Computed values

With PBEsol, we obtain for rhombohedral ScRbTe2 [R-3m] a mean atomic volume of 32.8 Å^3/atom.
With r2SCAN, we obtain for cubic AlFe2V [Fm-3m] a lattice parameter along the a axis of 5.658 Å, a mass density of 6.955 g/cm³ and a mean nearest-neighbour (NN) spacing of 2.450 Å. In the lab, it shows a = 5.76 Å.
With r2SCAN, we obtain for AlHF2 [C2/c] a mean nearest-neighbour (NN) distance of hydrogen for a coordination number of 2 of 1.675 Å and a mean nearest-neighbour (NN) distance of fluorine for a coordination number of 2 of 1.808 Å.
With DD-RSH-CAM, we obtain for trigonal ordered Mg0.5Zn0.5S [P3m1] (-1.2% biaxial strain in the (0001) plane) a calculated smallest valence-to-conduction band gap at the same k-point of 4.452 eV.
With PBEsol, we obtain for triclinic AlGaCu2S3Se [P1] (on the lattice of Cu2InAlS3Se) (remark: without LO-TO splitting) a maximum zone-center phonon frequency (no LO-TO splitting) of 389 cm⁻¹.
Calculations on Ru2ZnAl3 [Cmmm] with r2SCAN yield a formation enthalpy of -0.58 eV/atom.
Calculations on trigonal Zn2Au2LaBa [P-3m1] with r²SCAN+SOC yield a formation enthalpy of -0.68 eV/atom.
With mBEEF, we obtain for tetragonal AlAg8 [I4/mmm] (+3% biaxial strain in the (110) plane) a DOS within ~0.2 eV of EF of 0.271 states/eV per atom.
Calculations on hexagonal KIF2 [P63/mmc] with vdW-DF3-opt1 yield a min. optical phonon freq. at Γ (imag. as negative) of -37.00 cm⁻¹.
With TASK, we obtain for orthorhombic Al3BAs4 [Amm2] (on the lattice of Al3BP4) a calculated bandgap of 1.27 eV.
With r²SCAN+SOC, we obtain for tetragonal AuAg2SbTe4 [I-42m] a mean atomic volume of 32.8 Å^3/atom.
With PBEsol, we obtain for tetragonal Al3Au4Ti [P4/mmm] (remark: without LO-TO splitting) a maximum zone-center phonon frequency (no LO-TO splitting) of 283 cm⁻¹.